IrNiGe4 [P4/mmm] was studied in r2SCAN, where its near-Fermi-level density of states (DOS, window half-width ≈ 0.2 eV) equals 0.279 states/eV per atom.

Within PET-MAD-S 1.6+D3(BJ) (machine-learned potential), Ba4Ge3O10 [I4/mmm] (-0.75% uniaxial strain along [110]) (remark: without LO-TO splitting) is found to have a highest-frequency Γ mode without LO–TO splitting of 613 cm-1.

CdZnS2 [R3m] (-2.4% uniaxial strain along [0001]) was studied in PBEsol, where its volume per atom equals 21.7 Å3/atom.

Cs2KMoBrF5 [I4mm] (-3% (001) biaxial strain) was studied in HSE06, where its maximum local spin moment equals 1.975 μ_B, its strain energy equals 3.169 meV atom⁻¹ and its mean biaxial stress (tension positive) equals -0.502 GPa.

Within PBEsol+DMFT, PtRu3 [Pm-3m] (in the unit cell of PtCu3) is found to have a calculated bandgap energy of 0.00 eV.

Bi2CrAlO6 [R3] was studied in B3PW91, where its maximum local spin moment equals 2.814 μ_B.

BaIr2As2 [I4/mmm] was studied in r2SCAN, where its a-axis length equals 4.067 Å, its lattice parameter c equals 12.99 Å, its density ρ equals 10.38 g/cm3, its avg. NN distance r_NN equals 2.653 Å and its avg. distance from Ir to its 4 NNs equals 2.459 Å. Measurements on it find a = 4.052, c = 12.787 Å (polycrystal, 295 K, powder X-ray diffraction).

CdRhNiPb [F-43m] was studied in LAK, where its near-Fermi-level density of states (DOS, window half-width ≈ 0.2 eV) equals 0.929 states/eV per atom and its average Fermi velocity equals 3.560 10⁵ m/s.